DFT results

HfMo2N4V (P3m1); DFT (PBEsol); mean atomic volume: 10 Å³/atom
ordered Mg0.5Cd0.5S (P3m1); SCAN+rVV10; mean atomic volume: 24 Å³/atom
Ge3Sn2Se2Te3 (C2/m); DFT-LDA; mean atomic volume: 26 Å³/atom
C2GeSc3 (P63/mmc), -1.5% isotropic strain within the (11-20) plane; MACE-MPA-0 (machine-learned potential); mean atomic volume: 15 Å³/atom
Bi2Ge2O7 (Fd-3m), -1.2% [001] uniaxial strain; r2SCAN meta-GGA; mean atomic volume: 12 Å³/atom
silver tetracyanoborate (P-43m), under 6 GPa pressure; B1WC; mean atomic volume: 17 Å³/atom
La2O2Sn (I4/mmm); HSE06 hybrid DFT; mean atomic volume: 24 Å³/atom
CdMoO6Te (P-421m), +3% [110] uniaxial strain; r²SCAN+rVV10; mean atomic volume: 14 Å³/atom [observed: unstrained CdMoO6Te (P-421m): volume 14.07 Å³/atom (293 K, diffraction)]
PbPd5Sb (P4/mmm); MS2; mean atomic volume: 17 Å³/atom
EuGe2-type barium disilicide, -1% [1-100] uniaxial strain; r2SCAN meta-GGA; mean atomic volume: 25 Å³/atom [observed: unstrained BaSi2 (P-3m1): volume 25.20 Å³/atom (diffraction)]
CuS2Tl (P-4m2); WC; mean atomic volume: 22 Å³/atom [observed: CuS2Tl (I-42d): volume 21.87 Å³/atom (diffraction)]
Pb2SnS3 (Amm2), -1.5% uniaxial strain along [001]; rev-vdW-DF2; mean atomic volume: 25 Å³/atom